DFT results

[MACE-MPA-0 (machine-learned potential)] ordered Al₁.₅Ga₀.₅O₃ [R3̄]: average volume per atom = 9.0 Å³/atom
[DFT (LDA)] lithium niobate [C2/m], uniaxial strain ε = +1% along [010]: average volume per atom = 11.8 Å³/atom; vs expt.: unstrained LiNbO3 (R3c): volume = 10.55 Å³/atom (diffraction)
[GFN1-xTB (tight binding)] ordered WS₁.₅Se₀.₅ [P6̄m2], ordering with P6̄m2 symmetry, 15% of pairs unlike: average volume per atom = 17.4 Å³/atom
[DFT (LDA)] Ga₅CuSe₈ [P4̄2m], uniaxial strain ε = -3.6% along [110]: average volume per atom = 22.3 Å³/atom
[PBE+D3(BJ)] CuPt-ordered InGaSb2 [R3m], -0.8% biaxial strain in the (0001) plane: average volume per atom = 32.0 Å³/atom
[PET-MAD-S 1.6 (machine-learned potential)] SnMoO4F2 [Pmmm]: average volume per atom = 15.1 Å³/atom
[DFT-PBE] Sr2ZrTiO6 [I4/m]: average volume per atom = 13.2 Å³/atom
[SevenNet-0 (machine-learned potential)] ordered Ba₀.₅Sr₀.₅RuO₃ [Amm2], uniaxial strain ε = +1.5% along [100]: average volume per atom = 13.2 Å³/atom
[GFN1-xTB (tight binding)] ordered W₀.₅Mo₀.₅Se₁.₇₅Te₀.₂₅ [P3m1], (0001) plane strained biaxially by -1.5%: average volume per atom = 18.7 Å³/atom
[DFT-PBE] ordered Cd₀.₅Zn₀.₅Te [P3m1]: average volume per atom = 32.6 Å³/atom
[PBE+D3(BJ)] ordered MoS₀.₂₅Se₁.₂₅Te₀.₅ [P3m1], (0001) plane strained biaxially by -0.8%: average volume per atom = 20.1 Å³/atom
[PET-MAD-S 1.6 (machine-learned potential)] GaIn₂Sb₃ [Imm2], uniaxial strain ε = +1.6% along [010]: average volume per atom = 33.1 Å³/atom